Simulation summary

compound & space group & case & experimental value & method & result \\
\hline
Cs2CeCl6 & Fm-3m & - & - & PBE & calculated density 3.10 g/cm3; E_compound − E_competing phases -108 meV atom⁻¹; cohesion energy 3.70 eV/atom \\
Be2CuKAs2 & R-3m & - & - & HSE06+D3 & net spin moment 0.00 μB/atom \\
SnCsCl3 & R3m & - & - & HSEsol & net spin moment 0.00 μB/atom \\
α-PbF2 & - & no spin & PbF2 (Pnma): volume = 16.01 Å³/atom (diffraction) & r²SCAN+rVV10 & atomic volume 15.6 Å³/atom \\
PdHfS2 & Pnma & - & - & r2SCAN & atomic volume 18.5 Å³/atom \\
BiLaRa2O6 & C2/m & - & - & HSE06 & calculated band-gap energy 3.54 eV \\
rhombohedral graphite (C) & - & - & - & r²SCAN+D3 & net spin moment 0.00 μB/atom \\
BiBr3 & P63/mmc & - & BiBr3 (C2/m): volume = 36.37 Å³/atom (diffraction) & r²SCAN+D4 & atomic volume 39.6 Å³/atom \\
KIr2Ge2 & I4/mmm & - & - & r2SCAN & formation energy -0.35 eV/atom \\
NaHS & P21/m & - & - & PBE & net spin moment 0.00 μB/atom \\
RhScNaAs & F-43m & - & - & r²SCAN+rVV10 & atomic volume 16.0 Å³/atom \\
BeLiB & P21/m & - & - & PBE & calculated density 1.42 g/cm3; E_compound − E_competing phases -13 meV atom⁻¹; cohesion energy 3.99 eV/atom; density of states at the Fermi level 0.11 per eV per atom \\